antifluorite disodium oxide
functional: PBEsol
lattice constant a: 5.529 Å
density ρ: 2.436 g/cm^3
average nearest-neighbor distance: 2.394 Å
lab value: a = 5.55 Å (fluorite, X-ray diffraction), density = 2.36 g/cm³

Hf2Ge in I4/mcm, -0.75% biaxial strain in the (001) plane
functional: PBEsol
lattice constant a: 6.496 Å
lattice parameter c: 5.284 Å
density ρ: 12.80 g/cm^3
average nearest-neighbor distance: 2.739 Å
shortest Hf–neighbor distance in the first coordination shell: 2.788 Å
maximum first-shell bond length around hafnium: 3.471 Å
lab value: unstrained Hf2Ge (I4/mcm): a = 6.595 Å (polycrystal, powder X-ray diffraction)

β1-trinickel silicide
functional: PBEsol
lattice constant a: 3.461 Å
density ρ: 8.177 g/cm^3
average nearest-neighbor distance: 2.447 Å
lab value: a = 3.5 Å (L1_2), density = 7.91 g/cm³ (X-ray)

cubic magnesium germanide
functional: PBEsol
lattice constant a: 6.359 Å
density ρ: 3.131 g/cm^3
average nearest-neighbor distance: 2.754 Å
Ge–neighbour distance averaged over the 8 closest atoms: 2.754 Å
lab value: a = 6.378 Å, density = 3.08 g/cm³ (antifluorite)

CsCl-type LaCd in Pm-3m, at 2 GPa
functional: PBEsol
lattice constant a: 3.813 Å
density ρ: 7.530 g/cm^3
average nearest-neighbor distance: 3.302 Å
shortest La–neighbor distance in the first coordination shell: 3.302 Å
maximum first-shell bond length around lanthanum: 3.302 Å
ΔV/V_0: -3.605 %
lab value: LaCd (B2 (CsCl type), Pm-3m) at ambient pressure: a = 3.9 Å

AlB2-type molybdenum diboride
functional: r2SCAN
lattice constant a: 3.019 Å
lattice parameter c: 3.330 Å
density ρ: 7.431 g/cm^3
average nearest-neighbor distance: 1.965 Å
lab value: a = 3.05, c = 3.11 Å (C32), density = 7.99 g/cm³ (hexagonal, theoretical density)

cubic NbRu2Al in No. 225
functional: PBEsol
lattice constant a: 6.124 Å
density ρ: 9.312 g/cm^3
average nearest-neighbor distance: 2.652 Å
lab value: a = 6.135 Å (diffraction)

rock salt barium telluride in No. 225
functional: PBEsol
lattice constant a: 6.948 Å
density ρ: 5.247 g/cm^3
average nearest-neighbor distance: 3.474 Å
shortest Ba–neighbor distance in the first coordination shell: 3.474 Å
maximum first-shell bond length around barium: 3.474 Å
lab value: a = 7.005 Å (B1), density = 5.13 g/cm³ (298 K)